Simulation summary

HP1-SiS2 by HSE06+D3 → unit cell dimension a 6.384 angstrom, b 7.891 angstrom, cell length c 5.857 angstrom, crystallographic density Dx 2.137 g cm⁻³, average nearest-neighbor distance ⟨dNN⟩ 2.123 angstrom, β (conventional cell) 103.8 deg [measured: SiS2 (Ibam): density = 2020 kg/m³ (298 K)]
LaHg3Al (I4mm), +1% biaxial strain in the (001) plane by SevenNet-l3i5 (machine-learned potential) → strain energy per atom 0.652 meV atom⁻¹, avg. in-plane stress (+ = tension) 0.407 GPa
hexagonal La2O3, -1.5% uniaxial deformation along [1-100] by WC → average volume per atom 16.1 Å3/atom [measured: unstrained La2O3 (Ia-3): volume = 18.62 Å³/atom (diffraction)]
Al6As5Sb (Pmm2, no. 25) by B3PW91 → computed band gap Eg 2.01 eV
CuAuZr4 (I422, no. 97) by DFT-r2SCAN → formation energy from the elements -0.27 eV atom⁻¹
Al3CuNiPt (P3m1, no. 156), uniaxially strained by +2.4% along [1-100], zero transverse strain by r2SCAN+rVV10 (remark: doubtful) → strain energy per atom 6.215 meV atom⁻¹
La2Cu (R-3m) by DFT (LDA) → near-Fermi-level density of states (DOS, window half-width ≈ 0.2 eV) 1.431 states/eV per atom, ⟨vF⟩ 2.970 10⁵ m/s
zinc-blende GaN (F-43m) by DFT-HSE06 → computed band gap Eg 3.00 eV [measured: band gap = 3.23 eV (cubic, 300 K)]
D03 NdMg3 by MACE-MPA-0 (machine-learned potential) → average volume per atom 25.2 Å3/atom [measured: volume = 25.23 Å³/atom (diffraction)]
VGeW (I4mm, no. 107) by SevenNet-l3i5 (machine-learned potential) → formation energy from the elements -0.12 eV atom⁻¹
NiCaF6 (R-3, no. 148) by DD-r2SCANH → computed band gap Eg 6.72 eV
Fr2WOCl5 (I4mm), at 4 GPa by DFT-PBEsol → average volume per atom 24.8 Å3/atom
PbLu2Cl2 (R-3m, no. 166) by r2SCAN+D3(BJ) → lowest q = 0 optical phonon frequency ν_opt (minus sign if imaginary) 72.88 cm-1
L12 InMg3 by HISS → near-Fermi-level density of states (DOS, window half-width ≈ 0.2 eV) 0.330 states/eV per atom, ⟨vF⟩ 12.02 10⁵ m/s
NbYO4 (P2/c, no. 13) by DFT-PBEsol → average volume per atom 12.0 Å3/atom [measured: NbYO4 (C2/c): volume = 12.22 Å³/atom (diffraction)]
wolframite-type MoMgO4 by PET-OMAD-S (machine-learned potential) → lowest q = 0 optical phonon frequency ν_opt (minus sign if imaginary) 106.5 cm-1
SnCdSeO6 (P312, no. 149) by DFT-r2SCAN (remark: without LO-TO splitting) → highest-frequency Γ mode without LO–TO splitting 676 cm-1
CoFeNbSi (F-43m, no. 216) by PBEsol+SOC → magnetic moment per atom 0.49 μB per atom
In2AgCa (R3m, no. 160) by DFT-PBEsol → directionally averaged resistivity–mean free path product 15.28 10⁻¹⁶ Ω m², ρ0λ within the basal plane 14.52 10⁻¹⁶ Ω m², ρλ product along [001] 17.05 10⁻¹⁶ Ω m², VRH Poisson's ratio 0.313, isotropic aggregate VP 3.400 km s⁻¹, transverse elastic wave velocity in the polycrystal 1.773 km s⁻¹
PbSnTe2 (R3m), -2.4% uniaxial strain along [1-100] by DFT-HSE06 → average Poisson strain 0.847 %
ZnSnP2 (P-4m2), +2% biaxial strain in the (001) plane by DFT-PBEsol → average volume per atom 22.7 Å3/atom
AlGa3Sb2As2 (Pmm2, no. 25) by DFT-PBEsol → lowest q = 0 optical phonon frequency ν_opt (minus sign if imaginary) 49.34 cm-1
A15 AuNb3 by HISS → lowest q = 0 optical phonon frequency ν_opt (minus sign if imaginary) -45.05 cm-1
ZrTaFe2 (P4/mmm), on the lattice of ZrTaRu2 by DFT-PBEsol → magnetic moment per atom 0.28 μB per atom
GaB2As2Sb (P3m1, no. 156) by DFT-r2SCAN → crystallographic density Dx 5.541 g cm⁻³, average nearest-neighbor distance ⟨dNN⟩ 2.149 angstrom, unit cell dimension a 3.700 angstrom, cell length c 9.174 angstrom, mean bond length between the B site and its 4 nearest neighbours 2.207 angstrom
YLa2Ga3 (P4/mmm) by DFT-r2SCAN → near-Fermi-level density of states (DOS, window half-width ≈ 0.2 eV) 0.449 states/eV per atom
La2OS2 (Ibam) by DFT-HSE06 → formation energy from the elements -2.86 eV atom⁻¹
ZnCaOS (P6_3mc, no. 186) by DFT-HSE06 → formation energy from the elements -1.98 eV atom⁻¹
Zr6CoSe2 (P-62m) by DFT-r2SCAN → ρph(300 K) in the ab plane 126.3 μΩ-cm, phonon resistivity ρph parallel to c at T = 300 K 19.21 μΩ-cm, electron-phonon coupling strength λ 0.356, electron MFP at 300 K 4.714 nm
ZrMoSe4 (C2/m) by rVV10 → near-Fermi-level density of states (DOS, window half-width ≈ 0.2 eV) 0.636 states/eV per atom, spin polarisation near the Fermi level 4.23 %, G_VRH 23.61 GPa, polycrystalline Young's modulus (Hill) 58.12 GPa, largest atomic spin magnetic moment 0.560 μB, VRH Poisson's ratio 0.231
Mo2SiGe (Pmmm, no. 47) by DFT-HSE06 → near-Fermi-level density of states (DOS, window half-width ≈ 0.2 eV) 0.543 states/eV per atom, ⟨vF⟩ 6.019 10⁵ m/s, G_VRH 60.29 GPa, polycrystalline Young's modulus (Hill) 164.4 GPa, VRH Poisson's ratio 0.364, isotropic aggregate VP 5.845 km s⁻¹
InIrZrMg (F-43m, no. 216) by DFT-r2SCAN → unit cell dimension a 6.597 angstrom, crystallographic density Dx 9.774 g cm⁻³, average nearest-neighbor distance ⟨dNN⟩ 2.857 angstrom